Within DFT (r2SCAN), CoY<sub>5</sub> [C2/m] is found to have a N(E<sub>F</sub>) of 0.68 per eV per atom.
Zr2Co2Ag [P4/mbm] was studied in DFT (r2SCAN), where its shear modulus equals 56.4 GPa, its Young's modulus equals 147 GPa, its Poisson's ratio (μ) equals 0.31, its volumetric mass density equals 8.13 g/cm3, its bulk modulus equals 128 GPa and its universal elastic anisotropy index equals 0.08.
ReTl<sub>2</sub>Cl<sub>2</sub>F<sub>4</sub> [C2/m] was studied in r2SCAN+rVV10, where its atomic volume equals 19.6 Å³ per atom.
Within DFT (r2SCAN), CuCaGe<sub>2</sub> [Cmcm] is found to have an average Bader volume per Ca atom of 13.9 Å^3, an average Bader volume per Cu atom of 16.0 Å^3 and an average Bader volume per Ge atom of 23.1 Å^3.
Within DFT (r2SCAN), Ag2F3 [C2/c] is found to have an elastic constant C<sub>44</sub> of 11.7 GPa, an elastic constant C<sub>55</sub> of 21.3 GPa, an elastic constant C<sub>66</sub> of 12.0 GPa, an elastic constant C<sub>15</sub> of 16.0 GPa, an elastic constant C<sub>25</sub> of 7.5 GPa and an elastic constant C<sub>35</sub> of 25.9 GPa.
Bi<sub>2</sub>Sb<sub>3</sub> [Cm] was studied in r2SCAN+rVV10 (remark: metallic, and in good metals electrons carry most of the heat), where its Pugh's ductility index (B/G) equals 1.68, its longitudinal sound velocity equals 2.91 km s⁻¹, its sound velocity v<sub>T</sub> (shear mode) equals 1.68 km s⁻¹, its average elastic wave velocity v<sub>m</sub> equals 1.86 km s⁻¹, its Debye temperature equals 174 K and its minimum lattice thermal conductivity equals 0.34 W m⁻¹ K⁻¹.
high-temperature cubic RbClO<sub>4</sub> was studied in DFT (r2SCAN), where its shear modulus equals 8.9 GPa, its Young's modulus equals 22.6 GPa, its Poisson's ratio (μ) equals 0.27, its volumetric mass density equals 2.78 g/cm3, its bulk modulus equals 16.2 GPa and its universal elastic anisotropy index equals 0.06. When RbClO4 (Pnma) is measured, the bulk modulus is 17.1 GPa. When RbClO4 (orthorhombic, Pnma) is measured, the density is 3.014 g/cm³ (single crystal).
ZnLa<sub>2</sub>BaO<sub>5</sub> [I4/mcm] was studied in hybrid DFT (HSE06), where its computed band gap equals 4.66 eV. Measurements on it find an optical gap of 4.7 eV (roughly, from a Tauc plot for an indirect gap, at an unstated temperature, by diffuse reflectance, on a powder).
SnZnAgSc [Pmmm] was studied in DFT (r2SCAN), where its Bader partial charge averaged over Sc sites equals 1.47 e, its Bader partial charge averaged over Ag sites equals -0.63 e, its Bader partial charge averaged over Zn sites equals -0.18 e and its Bader partial charge averaged over Sn sites equals -0.65 e.
Within DFT (r2SCAN), SnPtU [P-62m] is found to have a largest local spin moment inside an integration sphere of 2.52 μB.
SrMgCrP<sub>2</sub>O<sub>8</sub> [P-1] was studied in r2SCAN+U, where its magnitude of the Mg quadrupole coupling constant equals 8.42 MHz, its max. NQR freq. (Mg) equals 2.47 MHz, its V<sub>zz</sub>(Cr) equals 2.25 ×10²¹ V/m², its EFG asymmetry parameter η at the Cr site equals 0.92, its magnitude of the Cr quadrupole coupling constant equals 8.15 MHz and its max. NQR freq. (Cr) equals 4.61 MHz.
Within DFT (r2SCAN), NiMnYP<sub>2</sub> [I-4m2] is found to have an atomic volume of 14.8 Å³ per atom.